| Compound | Symmetry | System | experiment | Method | Average volume per atom [Å3/atom] |
|---|---|---|---|---|---|
| ScNbSe4 | P1 | - | - | r2SCAN+rVV10 | 24 |
| HfGe2N4 | P-3m1 | - | - | r2SCAN meta-GGA | 12 |
| Cu4OI2 | P222 | - | - | r2SCAN+rVV10 | 21 |
| Mg4HfN4 | Pnnm | - | - | r2SCAN meta-GGA | 13 |
| Zn3WO6 | R-3 | - | - | r2SCAN meta-GGA | 11 |
| RuRhInSb4 | P4mm | - | - | r2SCAN+rVV10 | 23 |
| YGa3Ge | C2/m | - | - | r2SCAN meta-GGA | 20 |
| Li3MgMn4SiAs3 | P4mm | - | - | r2SCAN meta-GGA | 17 |
| Te2S | P2_1 | - | - | r2SCAN+rVV10 | 31 |
| Cu9Si12CO32F6 | P-1 | - | - | r2SCAN+U+rVV10 | 13 |
| Ca3RhBi3 | C2/m | - | - | r2SCAN meta-GGA | 29 |
| V4MnFe3 | P-4m2 | - | - | r2SCAN meta-GGA | 13 |
| ZrSn2Se6 | P-3m1 | - | - | r2SCAN+rVV10 | 26 |
| Ca4HfAs4 | P-42_1c | - | - | r2SCAN meta-GGA | 28 |
| Mn4Nb8O7 | Cmmm | - | - | r2SCAN meta-GGA | 13 |
| ZrWS5 | Pmn2_1 | - | - | r2SCAN+rVV10 | 20 |
| Mg3Co4Ge3 | P21/m | - | - | r2SCAN meta-GGA | 14 |
| PtTiSF6 | C2 | - | - | r2SCAN+U+rVV10 | 14 |
| FeAlSb | Ima2 | no spin | - | r2SCAN+rVV10 | 16 |
| V4Pd3Cu | C222 | - | - | r2SCAN meta-GGA | 14 |
| Li2FeF4 | P4/mmm | - | - | r2SCANh | 17 |
| In4AlN5 | P3m1 | - | - | r2SCAN meta-GGA | 15 |
| BiVO4 | Ama2 | - | BiVO4 (Pbcn): volume 13.51 Å³/atom (diffraction) | r2SCANh | 18 |
| Ca2GaZr2N5 | P3m1 | - | - | r2SCAN meta-GGA | 13 |